First-principles data

* GeSiN$_{2}$O in Cm: PBE computed band gap 3.6 eV
* PbBiFeZrO$_{6}$ in Imm2: HSEsol computed band gap 2.4 eV
* Cd3HgZnTe5 in Cm: PBE0@PBE computed band gap 1.5 eV
* (11$\bar{2}$0) Ba$_{2}$ScTaS$_{6}$ surface in R$\bar{3}$, thickness t = 3.5 Å: HSE06 computed band gap 1.0 eV
* (10$\bar{1}$0) BaCa$_{2}$F$_{6}$ surface in P$\bar{3}$m1, thickness t = 7.0 Å: HSE06@PBE computed band gap 7.9 eV
* (110) BaMg$_{2}$N$_{2}$ surface in P2/m, thickness t = 8.0 Å: r2SCAN+D4 computed band gap 0.0 eV
* (001) tetragonal ZnF$_{2}$ surface, thickness t = 7.9 Å: HSE06@PBE computed band gap 5.9 eV [experiment: bulk ZnF2 (P42/mnm): band gap = 7.0 eV]
* (001) KNa$_{2}$AuO$_{2}$ surface in Pnnm, thickness t = 7.9 Å: HSE06@PBE computed band gap 2.5 eV
* W4S3Se4Te in Cm: r2SCAN+D3(BJ) computed band gap 1.0 eV
* Sc$_{2}$In$_{2}$GaN$_{5}$ in Cm: HSE03 computed band gap 2.8 eV
* SrCa2F6 in I4/mmm, (100) surface, 7.8 Å film: PBE+D3(BJ) computed band gap 5.8 eV
* In$_{3}$Ga$_{3}$Sb$_{2}$As$_{4}$ in Cm: PBEsol0 (remark: doubtful: the step to a band edge, which was taken from another method's bands, may not hold here) computed band gap 0.6 eV
* CaZn2As2 in P-3m1, (10-11) surface, 12.9 Å film: HSE06@PBE computed band gap 1.5 eV
* (11$\bar{2}$0) InAlPSb surface in R3m, thickness t = 8.6 Å: PBE+D3(BJ) computed band gap 1.1 eV
* (11$\bar{2}$0) InAlN$_{2}$ surface in R3m, thickness t = 6.6 Å: HSE06@PBE computed band gap 2.0 eV [experiment: Al0.5In0.5N (alloy, wurtzite, P63mc): optical gap = 2.56 eV (film, sputtered on sapphire, degenerate n-type 10^20-10^21 cm-3, Burstein-Moss shifted)]
* alpha-GeS, sheet, 2 layers thick: PBE0@PBE computed band gap 2.8 eV [experiment: GeS (Pnma): band gap = 1.6 eV (nanostructure, 60 layers, absorption edge)]
* Rb$_{2}$SnI$_{6}$ in Fm$\bar{3}$m: r2SCANh computed band gap 0.7 eV
* (110) CrMnTe$_{2}$ surface in P4/mmm, thickness t = 8.6 Å: LDA computed band gap 0.0 eV
* RbInTe$_{2}$, (101) film, around 8 angstroms thick, outermost rubidium swapped out for gold: rVV10 computed band gap 1.1 eV
* (11$\bar{2}$0) PbSnSe$_{2}$ surface in R$\bar{3}$m, thickness t = 4.3 Å: HSE06 computed band gap 1.8 eV
* reidite (ZrSiO4) in I41/a, (001) surface, 5.2 Å film: HSE06@PBE computed band gap 6.3 eV [experiment: bulk ZrSiO4 (amorphous): band gap = 6.0 eV]
* Ta$_{3}$Fe in Fm$\bar{3}$m: r2SCAN computed band gap 0.0 eV
* HfSiO4 in P2: r2SCAN0 computed band gap 7.5 eV [experiment: HfSiO4 (amorphous): band gap = 6.0 eV]
* Mg$_{2}$SiSe$_{6}$S in R3: HSE06 computed band gap 1.7 eV